DFT results

* antifluorite Rb2Te in #225: r²SCAN+D4 (remark: doubtful) directionally averaged hole effective mass (harmonic mean) 2.459 m0
* GaBP2 in #156: WC mean atomic volume 15.7 Å^3/atom
* α-Ta2C in P-3m1: r²SCAN mean atomic volume 13.8 Å^3/atom; vs experimental value: volume = 13.77 Å³/atom (293 K, diffraction)
* TaV3 in Fm-3m: PBE E_form 0.04 eV/atom